{"compound": "Pt-In compound PtIn2", "space_group": "Fm-3m", "system": "no spin", "method": "r2SCAN meta-GGA", "cell volume per atom [Å³ per atom]": 21.9, "experiment": "PtIn2 (Fm-3m): volume = 21.37 Å³/atom (diffraction)"}
{"compound": "Cu2HgSiSe2S2", "space_group": "C2", "system": "(100) surface", "method": "r²SCAN+rVV10", "χ (semilocal DFT) [eV]": 4.40, "semilocal ionization energy [eV]": 4.86}
{"compound": "UCoNi", "space_group": "Imma", "method": "r2SCAN meta-GGA", "elongation of the equilibrium morphology": 1.01, "equilibrium crystal shape (ECS) flatness": 1.08, "Wulff-shape surface energy Σγ_hkl A_hkl/ΣA_hkl [J m⁻²]": 1.93, "ΔE_f (5 nm particle) [eV/atom]": 0.068, "sphericity Ψ of the equilibrium particle shape": 0.97}
{"compound": "BaTa4O6 (barium tantalum oxide)", "space_group": "P4/mmm", "method": "r2SCAN meta-GGA", "shear elastic modulus [GPa]": 135, "Young's modulus of elasticity [GPa]": 337}
{"compound": "La-Co-In compound La6CoIn2", "space_group": "P-62m", "method": "r2SCAN meta-GGA", "cell volume per atom [Å³ per atom]": 30.8}
{"compound": "Sc2Zn2In", "space_group": "P4/mbm", "system": "(110) surface", "method": "r2SCAN meta-GGA", "surface energy per unit area [J m⁻²]": 1.38}
{"compound": "ZnAl2SiN4", "space_group": "I-42m", "method": "r2SCAN meta-GGA", "B_0 [GPa]": 214}
{"compound": "As2TeSe2", "space_group": "C2/m", "method": "G0W0 from r²SCAN (with r²SCAN's spin-orbit coupling added)", "calculated G0W0+SOC direct band gap [eV]": 1.10, "calculated energy of the minimum direct gap above E_g in G₀W₀ with SO coupling [eV]": 0.13}